MgCdSSe [R3m] | DFT (PBEsol) | volume 25.3 Å³ per atom
AmOCl [P4/nmm], under uniaxial strain of +1.5% in the [110] direction | DFT (PBEsol) | volume 17.4 Å³ per atom [experimental value: unstrained AmOCl (P4/nmm): volume 18.08 Å³/atom (diffraction)]
CaIrSn2 [Cmcm] | DFT (PBEsol) | volume 21.8 Å³ per atom
W₃MoSe₄Te₄ [Cm], under uniaxial strain of -1% in the [100] direction | rev-vdW-DF2 | volume 23.1 Å³ per atom
VNb2TiN4 [P3m1] | DFT (r2SCAN) | volume 10.0 Å³ per atom
Ta₅Mn₄Ni [P4/mmm], ε_biax = +3% in the (001) plane | hybrid DFT (HSE06) | volume 14.7 Å³ per atom
Mg₄Pb [P-3m1] | MACE-MPA-0 (machine-learned potential) | volume 24.8 Å³ per atom
NaLaTi2O6 [P4/mmm], at 5 GPa | SevenNet-0 (machine-learned potential) | volume 11.6 Å³ per atom
HfPd₃Si₅ [Imm2] | mBEEF | volume 16.6 Å³ per atom
Ag3CuAl4 [Pmmm] | DFT (r2SCAN) | volume 15.6 Å³ per atom
SrAg₃ [R-3m] | HSE12s | volume 26.1 Å³ per atom
Sr₃As₂ [P-3m1] | DFT (PBEsol) | volume 31.7 Å³ per atom